| compound | symmetry | system | lab value | functional | result |
|---|---|---|---|---|---|
| Ag2Cu3AuSn2 | Pm | - | - | PBEsol | D(E) averaged from about 0.2 eV below to about 0.2 eV above E$_{F}$ 0.272 states/eV per atom |
| Au7In3 | C2 | - | - | PET-OMat-S (machine-learned potential) | Voigt–Reuss–Hill shear modulus 11.68 GPa; VRH-averaged elastic modulus E 33.49 GPa; Hill-averaged Poisson ratio 0.434; polycrystalline longitudinal sound velocity 2.609 km/s; transverse elastic wave velocity in the polycrystal 0.890 km/s; Θ$_{D}$ (elastic) 112.1 K |
| rhombohedral ordered Mg$_{0.5}$Zn$_{0.5}$Se | R3m, rhombohedral | - | - | MACE-MPA-0 (machine-learned potential) | heat of formation -1.0 eV atom⁻¹ |
| tetragonal CsPbBrCl$_{2}$ | P4/mmm, tetragonal | - | - | r2SCAN | hole eff. mass (directional harmonic avg.) 0.200 m_0 |
| monoclinic sodium hydroxide | P2$_{1}$/m, monoclinic | uniaxial strain ∥ [100]: -1% | - | r2SCAN+D3(BJ) | calculated electronic band gap 3.5 eV |
| tetragonal RuCoAl$_{2}$ | P4/mmm, tetragonal | - | - | PBEsol | D(E) averaged from about 0.2 eV below to about 0.2 eV above E$_{F}$ 0.558 states/eV per atom; mean Fermi speed 3.947 10⁵ m/s |
| tetragonal lithium calcium germanate | I-42m, tetragonal | - | volume 10.89 Å³/atom (diffraction) | PW91 | mean atomic volume 11 Å3/atom |
| tetragonal Pt$_{2}$CuAl | P4/mmm, tetragonal | - | - | PBE | D(E) averaged from about 0.2 eV below to about 0.2 eV above E$_{F}$ 0.197 states/eV per atom; mean Fermi speed 5.883 10⁵ m/s |
| Cu6Ir3Pt | P-6m2 | -1.2% biaxial strain in the (0001) plane | - | PET-OMAD-S (machine-learned potential) | mean atomic volume 13 Å3/atom |
| rhombohedral CdInAlO$_{4}$ | R3m, rhombohedral | uniaxial strain ∥ [11-20]: +2% | - | PBEsol | lattice parameter along the a axis 3.317 angstrom; c-axis lattice parameter 26.86 angstrom; calculated density 6.110 g/cm³; average distance from each atom to its closest neighbor 1.994 angstrom; d$_{min}$(Al–first shell) 1.841 angstrom; largest Al–ligand distance in the first coordination shell 1.937 angstrom |
| tetragonal CuIn$_{4}$ | I4/mmm, tetragonal | +3% strain along the [100] axis, no transverse cell relaxation | - | RPBE | D(E) averaged from about 0.2 eV below to about 0.2 eV above E$_{F}$ 0.399 states/eV per atom |
| NbCd | Pmma | +0.5% biaxial strain in the (001) plane | - | r2SCAN | mean atomic volume 19 Å3/atom |